Simulation summary

| Crystal | Space group | System | lab value | Functional | Remark | Work function [eV] |
|---|---|---|---|---|---|---|
| HfTaN2(11-20) surface | #187 | film 9.0 angstroms in thickness | - | PBEsol | - | 4.2 |
| NiAs-type chromium monotelluride(11-20) surface | #194 | film 6.1 angstroms in thickness | - | HSE06 | doubtful: this k-mesh is coarse for a metal | 4.5 |
| NiAl3 | R-3m | (11-20) surface, 4.2 Å film | - | PBEsol | - | 4.5 |
| MnP-type NiSi | Pnma | (001) surface, 11.2 Å film | NiSi (Pnma): work function 4.82 eV | LDA | - | 4.5 |
| WSTe | #160 | two-dimensional (2D) nanosheet, 4-layer stack | - | LDA | doubtful | 3.3 |
| orthorhombic tungsten diphosphide(010) surface | - | film 22.2 angstroms in thickness | - | LDA | - | 5.1 |
| Hf4C3N(11-20) surface | #166 | film 8.2 angstroms in thickness | - | LDA | - | 3.9 |
| blue gold (AuIn2) | - | (110) facet, film 6.9 angstroms in thickness | - | PBE | - | 4.0 |
| InSb3Te6 | - | point defect As_Te (site 5 of 6) in a sheet, substitution level 1/12 | - | LDA | doubtful | 5.1 |
| rock-salt hafnium carbide(001) surface | #225 | film 4.6 angstroms in thickness | HfC (Fm-3m): work function 4.63 eV | PBEsol | - | 3.1 |
| orthorhombic silver(II) fluoride | - | two-dimensional (2D) nanosheet, 1-layer-thick film | - | revPBE+D3(BJ) | - | 7.1 |
| YPt2Si2(100) surface | #129 | film 6.3 angstroms in thickness | - | PBE | - | 4.4 |
| Ti2HfCN2(010) surface | #44 | film 4.3 angstroms in thickness | - | r²SCAN | - | 2.6 |
| ZrTiSi2(100) surface | #31 | film 5.6 angstroms in thickness | - | PBE | - | 3.9 |
| NbZrN2(11-20) surface | #187 | film 9.1 angstroms in thickness | - | r²SCAN | - | 3.9 |
| L11 NiCu(10-10) surface | - | film 5.7 angstroms in thickness | - | PBEsol | - | 4.9 |